Calculated properties

Calculations on Ti₄Mn₂FePd in #119 with SevenNet-0 (machine-learned potential) yield a volume per atom of 13.7 Å³/atom. With r²SCAN+rVV10+SOC, we obtain for BaSrTl₄S₄ in #10 a volume per atom of 29.6 Å³/atom. Calculations on Ta2CrCo in P4/mmm with DFT (PBEsol) yield a volume per atom of 14.0 Å³/atom. With PET-MAD-S 1.6 (machine-learned potential), we obtain for AgCu₃Al₃ in #160 a volume per atom of 14.2 Å³/atom. Experimentally, CsAgCl2 (Cmcm) has a volume of 29.84 Å³/atom (diffraction). With r2SCAN meta-GGA, we obtain for CsAgCl2 in P4/nmm a volume per atom of 31.6 Å³/atom. Calculations on Mn3Ge in P63/mmc with MACE-MPA-0 (machine-learned potential) yield a volume per atom of 11.9 Å³/atom. Calculations on Cs₂TcBr₆ in #225 with DFT (PBEsol) yield a volume per atom of 32.0 Å³/atom. With DFT (PBEsol), we obtain for Cs₄K₄TeSe₃ in #107 a volume per atom of 40.1 Å³/atom. With r²SCAN+D3(BJ)-ATM, we obtain for CuAl₂Se₃I in #8 a volume per atom of 25.0 Å³/atom. With r²SCAN+rVV10, we obtain for AgIn₅ in #123 a volume per atom of 23.8 Å³/atom. With PET-OMat-S+D3(BJ) (machine-learned potential), we obtain for In₂Ga₄Te₃SSe₂ in #8 a volume per atom of 28.6 Å³/atom. With WC, we obtain for Na₂BaSrB₂O₆ in #8 a volume per atom of 12.8 Å³/atom. Calculations on Nb5Cr in Cmmm with PET-OMAD-S (machine-learned potential) yield a volume per atom of 16.5 Å³/atom. Calculations on W5MoAl2 in P-4m2 with EAM (force field) yield a volume per atom of 16.7 Å³/atom. Experimentally, YNbO4 (C2/c) has a volume of 12.36 Å³/atom (diffraction). Calculations on tetragonal YNbO4 in I41/a with DFT (PBEsol) yield a volume per atom of 12.1 Å³/atom. Calculations on Ca₂Pd₂Zn in #12 with PET-OMat-S (machine-learned potential) yield a volume per atom of 21.9 Å³/atom. Calculations on Ra₄Mg₄SbP₃H₄ in #156 with DFT (PBEsol) yield a volume per atom of 22.9 Å³/atom. Calculations on SrAgCu₂ in #160 with r2SCAN meta-GGA yield a volume per atom of 21.6 Å³/atom. Calculations on In₂CdGeSe₄ in #121 with r2SCAN meta-GGA yield a volume per atom of 27.3 Å³/atom. With PET-OMat-S (machine-learned potential), we obtain for AlGa₄Sb₃Se₃ in #25 a volume per atom of 29.6 Å³/atom. With r2SCAN meta-GGA, we obtain for Ta₃V₂S₈ in #12 a volume per atom of 18.4 Å³/atom. With PET-OMat-S (machine-learned potential), we obtain for Ni₃CuAl₂ in #123 a volume per atom of 11.7 Å³/atom. With HSE06 hybrid DFT, we obtain for Pt₄Ag₂Se₅S in #8 a volume per atom of 20.8 Å³/atom. With PET-OMat-S (machine-learned potential), we obtain for NiPdPt2Bi4 in P2/m a volume per atom of 22.6 Å³/atom. Calculations on LaNbMnGe₂ in #119 with DFT (PBEsol) yield a volume per atom of 19.2 Å³/atom. With r2SCAN meta-GGA, we obtain for Ti₂ZrMoC₄ in #160 a volume per atom of 10.9 Å³/atom. Calculations on HfZrIr6Ge8 in Cm with PET-OMat-S (machine-learned potential) yield a volume per atom of 17.1 Å³/atom. With rMS-RPBEl, we obtain for Pt₅CdSi in #123 a volume per atom of 15.7 Å³/atom. Calculations on Sc3NiAu2 in P-3m1 with SevenNet-0 (machine-learned potential) yield a volume per atom of 18.6 Å³/atom. Calculations on Ti₆Al₃C₂N in #182 with PET-OMat-S (machine-learned potential) yield a volume per atom of 13.7 Å³/atom. Calculations on CdI2-type hafnium(IV) telluride with rev-vdW-DF2 yield a volume per atom of 29.8 Å³/atom. With DFT (PBEsol), we obtain for RbLiGeF6 in P312 a volume per atom of 15.6 Å³/atom.